Relaxed structures from a DFT study of InP (F-43m) with Y on 3.12% of the In sites (6.1×10²⁰ cm⁻³); periodic array of neutral dopants, at the undoped r2SCAN+rVV10 lattice

They can include metastable forms, forms that only their symmetry keeps from distorting, and reference structures, such as a clean host or a free molecule. Many lattices were held, and may come from another functional.

A doped cell (31 In, 32 P and 1 Y atoms), relaxed in r2SCAN on the undoped crystal's lattice:
64
Lattice="11.7714 0 0 0 11.7714 0 0 0 11.7714" pbc="T T T"
In 2.966 2.966 0.009
In 5.883 5.883 0.001
In 11.769 5.884 0.002
In 8.8 8.801 0.01
In 5.885 11.769 0.004
Y 11.77 11.77 0.002
P 1.54 1.541 1.546
P 7.358 1.47 1.475
P 4.427 4.427 1.481
P 10.298 4.411 1.475
P 7.339 7.339 1.48
P 1.47 7.355 1.475
P 10.228 10.227 1.546
P 4.411 10.297 1.475
In 5.888 2.942 2.944
In 2.942 5.886 2.946
In 8.827 5.881 2.945
In 5.882 8.827 2.946
In 2.967 0.005 2.972
In 0.003 2.967 2.972
In 11.763 8.799 2.972
In 8.801 11.763 2.972
P 4.429 1.477 4.431
P 10.297 1.47 4.416
P 1.477 4.427 4.432
P 7.355 4.413 4.417
P 10.291 7.339 4.432
P 4.413 7.355 4.417
P 1.47 10.297 4.415
P 7.34 10.291 4.433
In 2.942 2.941 5.891
In 8.828 2.942 5.885
In -0.001 5.883 5.889
In 5.885 5.884 5.888
In 2.942 8.827 5.885
In 8.828 8.826 5.892
In 5.883 11.77 5.89
In 11.769 11.769 5.888
P 7.342 1.477 7.344
P 10.292 4.427 7.345
P 1.477 7.341 7.344
P 4.427 10.291 7.346
P 1.47 1.47 7.36
P 4.413 4.413 7.359
P 7.356 7.355 7.36
P 10.299 10.297 7.361
In 8.8 0.003 8.805
In 5.881 2.941 8.83
In 11.764 2.967 8.805
In 2.941 5.881 8.831
In 8.828 5.887 8.831
In 0.005 8.801 8.807
In 5.887 8.827 8.83
In 2.967 11.765 8.806
P 10.227 1.54 10.23
P 1.542 10.227 10.232
P 4.412 1.47 10.303
P 1.47 4.412 10.302
P 7.341 4.427 10.295
P 4.427 7.341 10.295
P 10.297 7.357 10.304
P 7.356 10.298 10.302
In 8.801 2.966 11.768
In 2.967 8.8 11.769
